* Hf1 S2 Se2 W1 (P-6m2): PBE+D3(BJ) electronic DOS in a window of about ±0.2 eV centered on the Fermi energy 0.183 states/eV per atom
* Fe1 Mg1 O3 (R-3), (0001) in-plane biaxial strain of -2%: PBE (remark: doubtful: the average over energy may be far from the value at the Fermi level itself, and can even change the other way) electronic DOS in a window of about ±0.2 eV centered on the Fermi energy 0.583 states/eV per atom
* Ni1 Pt1 (R-3m): PW91 electronic DOS in a window of about ±0.2 eV centered on the Fermi energy 1.529 states/eV per atom, mean Fermi speed 3.003 10⁵ m/s, near-EF spin polarization -63.20 %, largest local spin magnetic moment μ_spin 0.801 μB [experimental value: Ni0.5Pt0.5 (alloy, Fm-3m): ordered moment = 0.28 μB (for Ni, magnetic diffuse neutron scattering)]
* Mn3 Pt2 W3 (P-6m2): r2SCAN electronic DOS in a window of about ±0.2 eV centered on the Fermi energy 0.878 states/eV per atom
* Ge1 Pt6 Si2 (P31m): MS2 (remark: doubtful) electronic DOS in a window of about ±0.2 eV centered on the Fermi energy 0.178 states/eV per atom
* PtPdSi (Pm), +0.75% biaxial strain in the (001) plane: PBEsol electronic DOS in a window of about ±0.2 eV centered on the Fermi energy 0.203 states/eV per atom, strain energy per atom 1.084 meV/atom, average in-plane normal stress (+ tensile, − compressive) 1.613 GPa
* Au2 In1 (Amm2): PBEsol electronic DOS in a window of about ±0.2 eV centered on the Fermi energy 0.276 states/eV per atom
* fluorite-type CoSi2 (Fm-3m), +1.5% biaxial strain in the (001) plane: PBE electronic DOS in a window of about ±0.2 eV centered on the Fermi energy 0.358 states/eV per atom, mean Fermi speed 7.201 10⁵ m/s, strain energy per atom 3.618 meV/atom, average in-plane normal stress (+ tensile, − compressive) 3.065 GPa